formula & symmetry & case & theory & average volume per atom [A^3/atom] & experiment \\
\hline
Ti2W2AlC3 & P3m1 & - & PET-OMat-S (machine-learned potential) & 12.1 & - \\
SnSiO4 & I-4 & - & DFT (r2SCAN) & 17.8 & - \\
InMn$_2$AlSn$_2$ & P4mm & spins ferromagnetic & DFT (LDA) & 18.1 & - \\
Cd$_2$ZnS$_3$ & I$\bar{4}$m2 & - & DFT (r2SCAN) & 23.3 & - \\
Cu$_2$InAlO$_4$ & C2/m & - & MACE-MPA-0+D3(BJ) (machine-learned potential) & 12.0 & - \\
VTaNb$_2$N$_4$ & P3m1 & P3m1 order with 9% unlike pairs & DFT-PBEsol & 10.1 & - \\
AlPO$_4$ & I$\bar{4}$ & - & AM05 & 14.7 & AlPO4 (P3121): volume = 12.86 Å³/atom (diffraction) \\
Hf$_2$GeSiO$_8$ & I$\bar{4}$ & -1% biaxial strain in the (100) plane & DFT-PBE & 10.1 & - \\
InBN$_2$ & P$\bar{6}$m2 & - & rev-vdW-DF2 & 15.2 & - \\
GeO$_2$ & Fm$\bar{3}$m & - & PBE+D3(BJ) & 9.2 & GeO2 (P42/mnm): volume = 9.20 Å³/atom (diffraction) \\
HgTe & P6$_3$mc & - & DFT (LDA) & 33.6 & HgTe (F-43m): volume = 34.01 Å³/atom (diffraction) \\
TaMoO4 & Cmmm & - & DFT-PBE & 12.0 & - \\
ZrTaGe2 & Pmm2 & -2.4% uniaxial strain along [010] & DFT-PBE & 18.3 & - \\
ordered In$_{0.625}$Al$_{0.375}$N & P3m1 & +0.8% biaxial strain in the (0001) plane & DFT-PBE & 14.1 & - \\
Ti$_3$NbNi$_2$Al$_6$ & P2/m & - & DFT-PBEsol & 14.6 & - \\
GaAlSb2 & Cm & +3% uniaxial strain along [010] & PET-OMat-S+D3(BJ) (machine-learned potential) & 29.4 & - \\
ordered HfS$_{0.5}$Se$_{1.5}$ & P$\bar{3}$m1 & P-3m1 order with 12% unlike pairs & PBE+D3(BJ) & 23.5 & - \\
TlMgLaMoO$_6$ & F$\bar{4}$3m & - & DFT-PBE & 12.9 & - \\
SrCaSn$_2$O$_6$ & Fm$\bar{3}$m & at 2.5 GPa & PET-OMAD-S (machine-learned potential) & 13.0 & - \\
ordered W$_{0.5}$Mo$_{0.5}$S$_2$ & P$\bar{6}$m2 & +1.5% biaxial strain in the (0001) plane & PBE+D3(BJ) & 17.8 & - \\
LaTaO4 & Cmmm & - & WC & 14.7 & LaTaO4 (Cmc21): volume = 13.70 Å³/atom (diffraction) \\
SnZnO$_2$ & C2/m & - & rev-vdW-DF2 & 15.4 & - \\
chalcopyrite CdGeAs$_2$ & - & - & PBE+D3(BJ) & 25.2 & - \\
AgAlTe$_2$O$_8$ & P2/c & - & DFT (r2SCAN) & 11.6 & - \\